First-principles data

With HSE06 hybrid DFT, we obtain for Na2C3O7 (space group C2) a net moment of 0.00 μB/atom.
With r²SCAN+rVV10, we obtain for triclinic AuTeBr7 (space group P-1) an energy of formation of -0.29 eV/atom.
Calculations on Cs2HfBr6 (space group P63mc) with r²SCAN+rVV10 yield a calculated band gap of 3.63 eV.
Calculations on tetragonal Mn2Ir4ZnGa (space group P4/mmm) with r2SCAN meta-GGA yield a lead of the lowest order, collinear or not, over parallel spins of 95 meV per magnetic atom.
With DFT (PBE), we obtain for Gd3In (space group Pm-3m) a net moment of 5.71 μB/atom.
With r²SCAN+rVV10, we obtain for Sr2AuSb (space group Fm-3m) a volume of 30.1 Å³/atom.
Calculations on CsNaH2 (space group P63/mmc) with r²SCAN+rVV10 yield an energy of formation of -0.21 eV/atom.
Calculations on orthorhombic Na2NiO2 (space group Immm) with DFT (PBE) yield an energy of formation of -1.18 eV/atom.
Calculations on Ba3Lu4O9 (space group R32) with DFT (PBE) yield a volume of 16.6 Å³/atom. In experiments on Ba3Lu4O9 (R3), the volume is 16.24 Å³/atom (diffraction).
Calculations on orthorhombic ordered Au3I0.5Br1.5 (space group Cmcm) with r²SCAN+D4 yield a density of 9.37 g/cm³ and an energy above competing phases of 50 meV/atom.
Calculations on tetragonal La2MgO4 (space group I4/mmm) with r2SCAN meta-GGA yield a density of 5.92 g/cm³, an energy above competing phases of 133 meV/atom and a cohesive energy of 6.34 eV/atom.
Calculations on hexagonal chromium diboride (space group P6_3/mmc) with r2SCAN meta-GGA yield a volume of 7.1 Å³/atom. In the lab, CrB2 (P6/mmm) shows a volume of 7.82 Å³/atom (diffraction).